Simulation summary

Crystal; Space group; System; expt.; Functional; Remark; Result
C6H8Al2O4; #2; under 3 GPa; -; rVV10; -; "maximum first-shell bond length around aluminum 1.938 angstrom; (V − V0)/V0 -10.83 %"
Al4Co3Pt; #123; -; -; DFT (r2SCAN); -; mean atomic volume 12.0 Å³ per atom
Co3MnNi3Pt; #38; +1.5% biaxial strain parallel to (010); -; DFT (PBEsol); -; mean atomic volume 11.5 Å³ per atom
Al12Cr; #204; lattice fixed to that of CrPd12; -; PBEsol+DMFT; -; "largest long-lived d-shell local moment in the paramagnetic state 0.240 μB; largest unscreened (instantaneous) d-shell local moment 1.921 μB; quasiparticle mass enhancement 1/Z 1.081"
Na2Pt4SeS5; Cm; -; -; hybrid DFT (HSE06); -; calculated band-gap energy 1.84 eV
FeCo6Ge; P-6m2; -; -; PBEsol+SOC; -; "DOS near EF (about ±0.2 eV) 1.158 states/eV per atom; highest spin moment of any atom 2.396 μB; largest orbital moment magnitude on any atom 0.060 μB"
Ge5SiZr6; #5; -; -; DFT (PBEsol); -; formation enthalpy -0.91 eV per atom
Ba2HO3V; #71; -; -; DFT (PBEsol); doubtful: it relaxed to a cell whose proportions differ from the given one's by over 8%; bulk modulus 104 GPa
AlIr3; #140; +2% biaxial strain parallel to (001); -; DFT (r2SCAN); -; mean atomic volume 14.3 Å³ per atom
Cd3Ga4PtSr2; #115; lattice fixed to that of Sr2PtZn3Ga4; -; HISS; -; calculated band-gap energy 0.00 eV
FeKSe2; #15; (001) plane strained biaxially by +1.5%, remaining dimensions unchanged; -; DFT (PBEsol); -; net magnetization 0.00 μB/atom
ordered Sn0.5Si0.5Pb7; #160; -; -; PET-MAD-S 1.6 (machine-learned potential); -; lowest zone-center optical phonon frequency (negative if imaginary) 10.57 cm-1
Cd3Mg3Se2Te4; #8; -; -; MACE-MPA-0 (machine-learned potential); -; "VRH shear modulus G 12.63 GPa; E_Hill 33.85 GPa; Voigt-Reuss-Hill Poisson ratio ν_VRH 0.340; polycrystalline longitudinal elastic wave velocity vl 3.415 km/s; polycrystalline transverse sound velocity 1.680 km/s; elastic Debye temperature θD 174.5 K"
Co5MnTl6; #65; +2% biaxial strain parallel to (001); -; DFT (r2SCAN); doubtful; "energy relative to the unstrained structure 3.697 meV/atom; half-trace of the in-plane stress tensor (compression negative) 1.625 GPa"
HfRhSn; #62; -; -; DFT (r2SCAN); -; formation enthalpy -0.65 eV per atom
ZrB2C; R-3m; on the lattice of UB2C; -; PBEsol+SOC; -; DOS near EF (about ±0.4 eV) 0.312 states/eV per atom
F8TaTl; #38; -; -; DFT (LDA); doubtful: it relaxed to a cell whose proportions differ from the given one's by over 8%; formation enthalpy -2.81 eV per atom
CSe2; #167; -; -; HSE06+D3(BJ); doubtful: it includes the strain energy of another functional's geometry; formation enthalpy 0.80 eV per atom
Bi2F2OSr2Ti2; #139; -; -; DFT (r2SCAN); -; mean atomic volume 20.3 Å³ per atom
BaHfO6Pb2; #99; -; -; WC; -; calculated Eg^dir 1.407 eV
In3GaAl2As5P; Cm; -; -; MS0; -; electron effective mass m* 0.07 mₑ
FeO6Pb2Zn; #146; uniaxially strained by +3% along [0001]; -; PBEsol+DMFT; -; "largest long-lived d-shell local moment in the paramagnetic state 2.901 μB; largest unscreened (instantaneous) d-shell local moment 3.183 μB"
Sr2RhZnN; P4/mmm; -; -; PBEsol+DMFT; -; "largest long-lived d-shell local moment in the paramagnetic state 0.046 μB; largest unscreened (instantaneous) d-shell local moment 1.136 μB; quasiparticle mass enhancement 1/Z 1.032"
Al3Pd2U; #191; -; ordered moment 0.85 μB (hexagonal, for U); DFT (r2SCAN); not the ground state; "DOS near EF (about ±0.2 eV) 0.571 states/eV per atom; spin polarisation near the Fermi level 36.00 %; highest spin moment of any atom 2.458 μB"